Computed values

* wurtzite ZnS in P63mc: DFT-HSE06 calculated bandgap energy 3.5 eV; vs experimental value: band gap = 3.91 eV (2H, 2 K, gap at Gamma)
* ordered Sc0.5In0.5N in I-42d: DFT (LDA) calculated direct band gap 2.342 eV
* NbRu2Al in Fm-3m, at 6 GPa: AM05 mean density of states in a window of roughly ±0.2 eV centred on EF 0.088 states/eV per atom
* AgZr2 in I4/mmm, (001)-plane biaxial strain: +1.5%: PET-OMat-S (machine-learned potential) V/N 22 Å3/atom; vs experimental value: unstrained AgZr2 (I4/mmm): volume = 21.08 Å³/atom (diffraction)
* InP: DFT-PBEsol modulus of rigidity (Hill average) 32.43 GPa, VRH-averaged elastic modulus E 83.84 GPa, C11 95.33 GPa, C12 53.41 GPa, C44 43.45 GPa, Poisson's ratio (Voigt–Reuss–Hill average) 0.293; vs experimental value: shear modulus = 34 GPa, Young's modulus = 86 GPa, C11 = 101.1 GPa (zincblende, 300 K), C12 = 57.6 GPa (single crystal, 298 K), C44 = 46 GPa, Poisson's ratio = 0.292 (isotropic average of measured elastic constants)
* CuRhTa2 in I4/mmm: DFT-PBEsol lowest Γ-point phonon frequency excluding acoustic modes (imaginary reported as negative) 116.5 cm^-1, ρab (phonon-limited, 300 K) 21.58 μΩ cm, phonon contribution to the c-axis resistivity at room temperature 20.11 μΩ cm, electron-phonon coupling strength λ 0.630, electron mean free path (EMFP) at room temperature 4.123 nm
* L21 AlNi2Zr: DFT-PBEsol mass density 7.043 g/cm³, avg. NN distance rNN 2.623 Å, cell length a 6.057 Å, ⟨d⟩ from the Al site to its 8 NNs 2.623 Å; vs experimental value: a = 6.12 Å
* CuPt2 in P-3m1: DFT (LDA) heat of formation -0.1 eV/atom
* Si3GeO8 in Immm: DFT-PBEsol K0 276 GPa
* Al2CuRu3 in P-3m1: PW91 V/N 13 Å3/atom
* KLiTe in P4/nmm, P = 4 GPa: r2SCANh calculated direct band gap 4.049 eV
* LiO2Ti in P-3m1: DFT-PBEsol V/N 9 Å3/atom
* antifluorite Li2O: DFT-PBE calculated bandgap energy 5.0 eV; vs experimental value: band gap = 8.0 eV (single crystal)
* zinc-blende BP: DFT-PBEsol (remark: without LO-TO splitting) highest-frequency Γ mode without LO–TO splitting 810 cm^-1; vs experimental value: highest zone-centre phonon = 794 cm⁻¹ (zinc blende, 300 K, Raman scattering)
* B2PSb in P-4m2, at 6 GPa: rSCAN V/N 14 Å3/atom
* ordered Hf0.5Zr0.5N in P4/mmm: DFT-PBE heat of formation -1.8 eV/atom